At the BEEF-vdW level, MnFeGe2 [Cmmm] (remark: doubtful: it includes the strain energy of another functional's geometry) shows a relative energy vs. the P4/mmm ordering with 67% heteroatomic pairs of 3.107 meV/atom. At the DFT (r2SCAN) level, trigonal In$_4$Al$_2$N$_3$As$_3$ [P3m1] (at 3 GPa) shows a relative volume variation of -3.187 %. At the DFT (PBEsol) level, hexagonal PbHfO$_3$ [P6$_3$/mmc] shows an electron effective mass of 0.45 m₀. According to DFT (PBEsol), monoclinic IrPt$_2$Si$_4$ [C2/m] (on the lattice of IrPt2Ge4) has a density of states within about 0.2 eV of the Fermi energy of 0.264 states/eV per atom. According to r²SCAN+D3(BJ), triclinic AlSeF [P-1] has a compression modulus of 28 GPa. According to PBEsol+SOC, hexagonal FeS [P-6m2] (on the lattice of TiS) has a density of states within about 0.2 eV of the Fermi energy of 0.833 states/eV per atom, a maximum local spin moment of 2.682 μ_B and a magnitude of the largest atomic orbital magnetic moment of 0.061 μ_B. Experiment gives unstrained FeS (hexagonal) an ordered moment of 4 μB (for Fe, neutron diffraction). At the DFT (r2SCAN) level, monoclinic La$_4$Bi$_3$Te [P2/c] shows an atomic volume of 36 Å³ per atom. At the DFT (PBEsol) level, Co3PdPt2 [Amm2] (on the lattice of Co3PdNi2) shows a density of states within about 0.2 eV of the Fermi energy of 0.833 states/eV per atom, a spin polarisation near the Fermi level of -50.37 % and a maximum local spin moment of 1.813 μ_B. At the SCAN+rVV10 level, PtSSe [P63mc] shows a hole conductivity effective mass (directional harmonic mean) of 1.153 m₀. According to DFT (r2SCAN), PdPtB [P2/m] has a density of 13.39 g/cc and a ⟨d$_{NN}$⟩ of 2.119 Å. At the DFT (PBEsol) level, orthorhombic CaFeSi$_2$ [Cmcm] (at 2.5 GPa) shows an atomic volume of 16 Å³ per atom. According to rev-vdW-DF2, orthorhombic In$_2$B$_2$N$_3$As [Imm2] has a calculated E$_{gap}$ of 0.0 eV. At the PBEsol+SOC level, cubic Fe [Fm-3m] (remark: doubtful) shows a total magnetic moment per atom of 0.4 Bohr magnetons per atom. Measurements on Fe (bcc, Im-3m) find a saturation moment per atom of 2.2 μB (0 K). According to DFT (PBEsol), TiPtCo2 [P21/m] has an atomic volume of 13 Å³ per atom. According to hybrid DFT (HSE06), YLuN2 [P-3m1] (at 4 GPa) has a calculated smallest valence-to-conduction band gap at the same k-point of 1.521 eV and a median energy of optical excitations of 5.182 eV. At the PET-OMAD-S (machine-learned potential) level, tetragonal Mo$_2$Ni [I4/mcm] (-1.6% biaxial strain in the (001) plane) shows an atomic volume of 14 Å³ per atom. At the DFT (r2SCAN) level, rhombohedral FePt [R-3m] shows a total magnetic moment per atom of 1.7 Bohr magnetons per atom. In experiments on FePt (P4/mmm), the net moment is 1.7 μB/atom. At the PBEsol+DMFT level, hexagonal ScTiCu [P-62m] shows a calculated E$_{gap}$ of 0.0 eV. According to DFT (PBEsol), rhombohedral PrAgO$_3$ [R-3c] (remark: doubtful: the run may have ended in a false, metastable or unconverged electronic or spin state) has a ΔE$_f$ of -1.7 eV/atom. At the PBEsol+DMFT level, monoclinic VNbCN [C2/m] shows a largest paramagnetic-state d-shell local moment at long times of 0.210 μ_B, a largest unscreened (instantaneous) d-shell local moment of 1.775 μ_B and a mass enhancement m*/m of 1.251. According to DFT (PBEsol), Nb$_7$Co$_6$ mu phase (+2% uniaxial strain along [1-100]) has an atomic volume of 14 Å³ per atom. According to DFT (r2SCAN), CoAuAg4Sn6 [P-3m1] (on the lattice of CoAuCu4Sn6) has a ⟨d$_{NN}$⟩ of 2.604 Å and a ⟨d⟩ from the Ag site to its 8 NNs of 2.700 Å. At the DFT (PBEsol) level, CoSn2 [Fddd] shows an atomic volume of 18 Å³ per atom. In the lab, CoSn2 (I4/mcm) shows a volume of 18.42 Å³/atom (diffraction). According to DFT (PBEsol), Ag2CrS2F [P-3m1] (spins parallel) has a total magnetic moment per atom of 0.5 Bohr magnetons per atom. At the DFT (PBEsol) level, Fe2TeS6 [P42/mnm] (at 5 GPa) shows a density of states within about 0.4 eV of the Fermi energy of 0.656 states/eV per atom, a spin polarisation near the Fermi level of -11.83 % and a maximum local spin moment of 1.105 μ_B. At the DFT (LDA) level, tetragonal CaPb$_2$Se$_3$ [I4/mmm] shows a ΔE$_f$ of -1.1 eV/atom. At the PET-MAD-S 1.6+D3(BJ) (machine-learned potential) level, C10H8I2N2Pt [C2/c] (at 6 GPa) shows an atomic volume of 10 Å³ per atom. In the lab, C10H8I2N2Pt (C2/c) at ambient pressure shows a volume of 13.24 Å³/atom (295 K, diffraction). At the HSEsol level, tetragonal Zr$_4$CrC$_2$N$_3$ [I4mm] (remark: not the ground state) shows a total magnetic moment per atom of 0.3 Bohr magnetons per atom. At the MS2 level, a sheet of GeSeTe (remark: doubtful) shows a WF of 5.2 eV. According to PET-OMAD-S (machine-learned potential), tetragonal SrLaCu$_2$Ge$_{12}$ [I4/mmm] has an atomic volume of 20 Å³ per atom. At the DFT (r2SCAN) level, orthorhombic TlVF$_8$ [Amm2] (+2% uniaxial strain along [001]) (remark: doubtful) shows a hole conductivity effective mass (directional harmonic mean) of 0.886 m₀. According to DFT (PBEsol), tetragonal Rb$_2$ZrBr$_5$Cl [I4mm] has a ΔE$_f$ of -1.8 eV/atom.